Calculated properties

compound	space group	functional	remark	result	experiment
WPtBaO₆	P312	DFT-r2SCAN	-	mean atomic volume 15.4 Å³/atom	-
PmBi2PuO8	C2/m	DFT-r2SCAN	4f levels left out	calculated minimum direct energy gap 1.29 eV; calculated band gap including spin-orbit coupling 0.98 eV	-
Zn₃Cu₈	C2/m	DFT-r2SCAN	-	mean Bader charge on copper atoms -0.08 e; mean Bader charge on zinc atoms 0.22 e	-
MnMg₃O₄	I4/mmm	r2SCAN+U	-	mean Bader charge on magnesium atoms 1.75 e; mean Bader charge on manganese atoms 1.46 e; mean Bader charge on oxygen atoms -1.68 e	-
Mg2Pd6Ag	P42/mnm	DFT-r2SCAN	-	real permittivity ε′ at 633 nm -7.4; imaginary part of the dielectric function at 633 nm 18	-
Li2Cu2UTe4	C2/m	r2SCAN+rVV10	-	magnitude of ms(U) with SOC 2.06 Bohr magnetons	-
Al₂ZnPt₃Zr₃	Amm2	DFT-r2SCAN	-	reflectance at 450 nm 51 %; reflectance at 550 nm 58 %; reflectance at 633 nm 59 %; reflectance at 650 nm 58 %	-
ordered Cd₀.₂₅Zn₀.₇₅S	P-43m	DFT-HSE06	-	calculated energy gap 2.94 eV	Cd0.25Zn0.75S (alloy, P63mc): band gap 3.2 eV (film, optical absorption)
PdAgAs₂O₇	C2	DFT-r2SCAN	-	mean atomic volume 12.9 Å³/atom	-
CaCuSiO4·H2O	P21/c	DFT-r2SCAN	-	calculated minimum direct energy gap 1.86 eV	-
ScIr3B	Pm-3m	DFT-r2SCAN	-	plasma energy ħω_p 4.07 eV; r.m.s. Fermi speed 4.63 ×10⁵ m/s; ρλ 14.0 ×10⁻¹⁶ Ω m²	-
MgCu₆OF₁₁	P1	r2SCAN+U	-	valence band edge splitting ΔEv between spin channels 0.15 eV; conduction band edge splitting ΔEc between spin channels 0.09 eV	-